{"formula": "Y4Pt7Ga6", "sg": "Im-3m", "xc": "r2SCAN", "volume [A^3/atom]": 18}
{"formula": "EuMgRuH6", "sg": "F-43m", "xc": "r2SCAN", "volume [A^3/atom]": 10}
{"formula": "beta-GaO(OH)", "sg": "Pmn21", "experimental value": "GaO(OH) (Pnma): volume = 8.21 Å³/atom (303 K, diffraction)", "xc": "r2SCAN+rVV10", "volume [A^3/atom]": 8}
{"formula": "NiMnCl6 (nickel manganese chloride)", "sg": "R-3, #148", "xc": "r2SCAN", "volume [A^3/atom]": 20}
{"formula": "RbAuTe (rubidium gold telluride)", "sg": "Pmma, #51", "experimental value": "volume = 36.20 Å³/atom (diffraction)", "xc": "HSEsol", "volume [A^3/atom]": 36}
{"formula": "CuFeF6 (copper iron fluoride)", "sg": "P2_1/m, #11", "xc": "r2SCAN", "volume [A^3/atom]": 12}
{"formula": "Pb2HgF6", "sg": "P-62m", "xc": "r2SCAN", "volume [A^3/atom]": 14}
{"formula": "CsCuUSe3", "sg": "Cmcm", "experimental value": "volume = 29.22 Å³/atom (153 K, diffraction)", "xc": "r2SCAN+rVV10", "volume [A^3/atom]": 29}
{"formula": "Nb5Be2Si (niobium beryllium silicide)", "sg": "I4/mcm, #140", "xc": "r2SCAN", "volume [A^3/atom]": 15}
{"formula": "ScNiAs", "sg": "R3m", "xc": "r2SCAN", "volume [A^3/atom]": 16}
{"formula": "CaCuSi (calcium copper silicide)", "sg": "P6_3/mmc, #194", "xc": "PBE", "volume [A^3/atom]": 20}
{"formula": "NaBr2 (sodium bromide)", "sg": "C2/m, #12", "xc": "r2SCAN", "volume [A^3/atom]": 31}